Simulation summary

1. sodium chloride NaCl, under uniaxial strain of -0.8% in the [110] direction: PET-OMat-S (machine-learned potential) E(ε) − E(0) 0.159 meV/atom, tension-positive uniaxial stress -0.281 GPa
2. gallium aluminum nitride GaAl₃N₄ [#121]: DFT (PBEsol) lowest optical-branch frequency at the BZ center (negative for an imaginary mode) 256.4 cm-1, direction-averaged lattice contribution to the thermal conductivity at 300 K 96.51 W/(m·K), κL perpendicular to c at 300 K 98.70 W/(m·K), phonon thermal conductivity along the c-axis at 300 K 92.14 W/(m·K), Tr(κL)/3 at 300 K with zero isotopic mass variance 100.4 W/(m·K)
3. BN [#187]: DFT (LDA) mean atomic volume 8.6 A^3/atom [expt.: BN (F-43m): volume = 5.91 Å³/atom (diffraction)]
4. titanium tantalum niobium germanide TiTa₂NbGe₄ [#119]: DFT (r2SCAN) density 9.268 g cm⁻³, average nearest-neighbor distance 2.597 Å, a-axis lattice constant 5.218 Å, unit-cell edge length c 10.44 Å, mean distance between the germanium site and the 6 closest atoms 2.609 Å
5. LaPb3 [Pm-3m]: PET-OMAD-S (machine-learned potential) ΔHf -0.37 eV/atom [expt.: formation enthalpy = -229 kJ/mol (give or take 0.022, at 300 K, by direct isoperibol calorimetry)]
6. rock-salt SSr, +4.5% biaxial (111) strain at constant perpendicular cell length: DFT (PBEsol) E(ε) − E(0) 37.51 meV/atom, average in-plane stress (tensile positive) 4.620 GPa
7. Cl₃IK₄ [#221]: PBE+D3(BJ) (remark: doubtful: it includes the strain energy of another functional's geometry) ΔHf -2.03 eV/atom
8. B2 IrAl [Pm-3m]: DFT (PBEsol) mean atomic volume 13.4 A^3/atom
9. wurtzite AlP: DFT (PBE) harmonic mean of the directional hole effective masses 0.434 m0
10. CoAs [P63/mmc]: DFT (PBEsol) basal-plane resistivity scaling figure of merit (ρ0λ) 7.486 10⁻¹⁶ Ω m², out-of-plane (c-axis) ρλ product 9.937 10⁻¹⁶ Ω m²
11. indium scandium nitride InSc₂N₃ [#119]: PBEsol on HSE06 bands + SOC isotropically averaged electron mobility μe at 300 K 538.1 cm² V⁻¹ s⁻¹, in-plane (basal) electron mobility at 300 K 576.9 cm² V⁻¹ s⁻¹, mobility of electrons parallel to the c axis at T = 300 K 460.6 cm² V⁻¹ s⁻¹, one-third of the trace of the hole mobility tensor at 300 K 62.04 cm² V⁻¹ s⁻¹, 300 K ab-plane hole mobility μh 68.54 cm² V⁻¹ s⁻¹, out-of-plane (c-axis) hole mobility at 300 K 49.05 cm² V⁻¹ s⁻¹
12. NiAs-type MgSe [#194]: revTPSS calculated band gap Eg 2.70 eV [expt.: MgSe (zincblende, F-43m): band gap = 4.0 eV]